dihafnium silicide in P-62m was studied in HSE12, where its calculated band gap equals 0.00 eV.
FeV2InN in P4/mmm was studied in AM05, where its magnetic moment per atom equals 0.36 μB per atom.
Within PBEsol, CaZrSeO6 in P312 (+0.8% biaxial strain in the (11-20) plane) is found to have a CBM effective mass of 0.55 m0.
Within HSE06@PBE, HfWO5 in C2/m (+1% uniaxial strain along [001]) is found to have a calculated band gap of 3.80 eV.
Gd3S2F4 in I4/mmm (+3% uniaxial strain along [001]) was studied in PBEsol+SOC (remark: doubtful: the average over energy may be far from the value at the Fermi level itself, and can even change the other way), where its density of electronic states g(E) within roughly 0.2 eV on either side of the Fermi level equals 2.163 states/eV per atom.
Ta4Nb7 in P-1 (at 6 GPa) was studied in r2SCAN, where its mean atomic volume equals 17.5 A^3/atom.
Within MACE-MPA-0 (machine-learned potential), Sc3HfCo4 in Pmmm (+1.5% biaxial strain in the (001) plane, other dimensions held) is found to have an E(ε) − E(0) of 6.062 meV/atom and an average in-plane stress (tensile positive) of 4.077 GPa.
Within r2SCAN, CsIF in I4/mmm is found to have an elastic modulus C13 of 13.81 GPa, an elastic modulus C33 of 59.46 GPa, an elastic modulus C44 of 3.69 GPa, a Hill-averaged Poisson ratio of 0.338, a polycrystalline longitudinal sound velocity of 2.514 km/s and a polycrystalline transverse sound velocity of 1.245 km/s.
W2AlInO8 in Cm was studied in r2SCAN-L, where its median of the energy distribution of optical transitions equals 5.275 eV.
Nb2MoAu2 in I4/mmm was studied in r2SCAN+SOC, where its mean atomic volume equals 17.1 A^3/atom.
PbCd2HgSe4 in Fmm2 was studied in HSE06, where its mean atomic volume equals 31.7 A^3/atom.
Within HISS, Ni3In in Pm-3m is found to have a magnetic moment per atom of 0.34 μB per atom.
Within PET-OMAD-S (machine-learned potential), Cu2CdSnTe4 in I-4 is found to have a mean atomic volume of 29.6 A^3/atom.
Within HSE06, LiLuNiSi in F-43m is found to have a formation energy of -0.60 eV/atom.
Within r2SCAN, Hf5C4O in R-3m is found to have a mean atomic volume of 12.4 A^3/atom.
Within r2SCAN, LaIn2BiSe4 in P2/m (-2.4% biaxial strain in the (010) plane) is found to have a reflectance at 589 nm of 44.92 %, a refractive index n (λ = 589 nm) of 4.116, an absorption index k at 589 nm of 1.929, a refractive index n (λ = 193 nm) of 0.994 and an absorption index k at 193 nm of 1.925.
Sr5Bi2OTe in P4/mmm (at 1.5 GPa) was studied in PET-OMat-S (machine-learned potential), where its mean atomic volume equals 32.8 A^3/atom.
BaAl4O7 in C2/c (+3.6% uniaxial strain along [001], other dimensions held) was studied in PBEsol (remark: doubtful), where its harmonic mean of the directional hole effective masses equals 1.977 m0.
Within PBEsol, K2Na3Br5 in C2/m is found to have a mean atomic volume of 30.2 A^3/atom.
Within rigid-ion Morse (force field), tetragonal SrSnO3 in I4/mcm (at 1.5 GPa) is found to have a mean atomic volume of 13.3 A^3/atom. In experiments on SrSnO3 (Pnma) at ambient pressure, the volume is 13.13 Å³/atom (diffraction).
Within MACE-MPA-0+D3(BJ) (machine-learned potential), HfSn3O8 in Cmmm (-0.75% biaxial strain in the (100) plane) is found to have an E(ε) − E(0) of 2.048 meV/atom and an average in-plane stress (tensile positive) of -3.587 GPa.
Within PBEsol, Pb4SnSe2Te3 in R-3m (+1.5% biaxial strain in the (0001) plane) is found to have a mean atomic volume of 31.3 A^3/atom.
Ru3Te4 in R-3m (on the lattice of Pt3Te4) was studied in r2SCAN+rVV10, where its density of electronic states g(E) within roughly 0.2 eV on either side of the Fermi level equals 0.809 states/eV per atom.
Within r2SCAN, Nb3V2W3 in Immm is found to have a compression modulus of 225 GPa.